## Co2SbAsS2 (P2_1)
optB88-vdW+U results
electron band mass: 1.90 m0

## SrCaSSe (R3m)
PBEsol results
ε(0): 11.8

## Ba2Ni3Ga (Pmm2)
r²SCAN results
lowest zone-center optical phonon frequency (negative if imaginary): 63.17 cm⁻¹

## ordered Sn0.6Si0.4 (Imm2), ε = +1% along [010], all other strain components zero
r²SCAN+D3(BJ) results
density of states within about 0.2 eV of the Fermi energy: 0.037 states/eV per atom

## SiGeS2Se2 (Imma)
M05 results
computed band gap: 3.18 eV

## Li3NbO4 (I4/mmm), at 3 GPa
DSH results
computed band gap: 3.40 eV

## Mg5CdZn2O8 (P4/mmm), at p = 5 GPa
HSE06 results
volume: 9.8 Å^3/atom

## ordered In0.8Al0.2P (I-4)
PET-OMat-S (machine-learned potential) results
modulus of rigidity (Hill average): 34.50 GPa
isotropic Young's modulus in the Voigt–Reuss–Hill (VRH) scheme: 87.58 GPa
C11: 101.8 GPa
C12: 39.99 GPa
C13: 48.11 GPa
C33: 93.66 GPa

## PbHfO3 (R3m)
MS-B86bl results
volume: 14.5 Å^3/atom
experiment: PbHfO3 (Pbam): volume 14.10 Å³/atom (100 K, diffraction)

## yttrium orthoaluminate (Pmc2_1)
evGW@r²SCAN results
computed band gap: 7.13 eV

## TaZrWMo (P4mm)
SCAN+rVV10 results
density of states within about 0.2 eV of the Fermi energy: 1.129 states/eV per atom
mean Fermi velocity ⟨vF⟩: 4.929 10⁵ m/s

## TiSi5Mo2Ru4 (I4/mmm)
PET-OMAD-S (machine-learned potential) results
formation enthalpy: -0.64 eV atom⁻¹

## Pb2Si2CGe3 (Cm)
LDA results
remark: doubtful: it includes the strain energy of another functional's geometry
formation enthalpy: 0.44 eV atom⁻¹

## Y3CuZn3Si2 (P-62m)
r²SCAN results
volume: 18.7 Å^3/atom

## V2Ir3Ga (P4/mmm)
HSE06 results
remark: without LO-TO splitting
maximum zone-center phonon frequency (no LO-TO splitting): 340 cm⁻¹

## ordered Mg0.5Hg0.5Se (I-42d), uniaxial strain ε = +2% along [001]
r²SCAN results
lowest zone-center optical phonon frequency (negative if imaginary): 27.87 cm⁻¹

## CaNi2Si (R-3m)
r²SCAN results
formation enthalpy: -0.54 eV atom⁻¹

## In3Al2P3Sb2 (R3m)
HSE06 results
formation enthalpy: -0.30 eV atom⁻¹

## ZnGa2STe2Se (P1), biaxial ε∥ = +1.6%, (100) plane
PBEsol results
computed band gap: 0.81 eV

## 1T-titanium ditelluride (P-3m1), applied [1-100]–[11-20] shear of +1.5%
r²SCAN+D3(BJ) results
lowest zone-center optical phonon frequency (negative if imaginary): 103.5 cm⁻¹

## NaRuF6 (R-3), +1% biaxial strain in (0001), no Poisson relaxation
r²SCANh results
maximum spin magnetic moment on a single atom: 2.250 μ_B

## V3MoSi2 (Fmm2)
MACE-MPA-0 (machine-learned potential) results
remark: without LO-TO splitting
maximum zone-center phonon frequency (no LO-TO splitting): 322 cm⁻¹

## Ti2CO (R3m)
r²SCAN results
resistivity–mean free path product in the basal plane: 31.16 10⁻¹⁶ Ω m²
c-axis resistivity–mean free path product: 64.68 10⁻¹⁶ Ω m²

## LaScO3 (P-6m2)
TASK results
computed band gap: 2.93 eV
experiment: LaScO3 (Pnma): band gap 6.0 eV (onset of optical conductivity)

## AgRu7 (P4/mmm)
HSE12 results
density of states within about 0.2 eV of the Fermi energy: 0.725 states/eV per atom
modulus of rigidity (Hill average): 158.8 GPa
isotropic Young's modulus in the Voigt–Reuss–Hill (VRH) scheme: 400.0 GPa
C11: 595.7 GPa
C12: 70.65 GPa
C13: 193.9 GPa

## BeZnS2 (I-42d)
SG4 results
electron band mass: 0.38 m0

## Ag2MnSnS4 (I-42m)
r²SCAN results
volume: 20.4 Å^3/atom

## TiNbMoCu (F-43m)
SevenNet-l3i5 (machine-learned potential) results
volume: 15.6 Å^3/atom

## Mg3CuGa2Al3 (P-62m)
SevenNet-0 (machine-learned potential) results
remark: without LO-TO splitting
maximum zone-center phonon frequency (no LO-TO splitting): 269 cm⁻¹

## LaAu2Zn2 (I4/mmm)
r²SCAN-L results
formation enthalpy: -0.57 eV atom⁻¹

## Pb2GaNbO6 (P4/mmm)
MACE-MPA-0 (machine-learned potential) results
C44: 65.24 GPa
polycrystalline Poisson's ratio ν (Hill average): 0.301
isotropic aggregate VP: 5.526 km/s
polycrystalline shear wave velocity: 2.948 km/s
ΘD (elastic): 414.7 K

## Li2TlPO4 (I-42m), uniaxial strain ε = -0.5% along [100]
DSH results
computed smallest valence-to-conduction band gap at the same k-point: 5.777 eV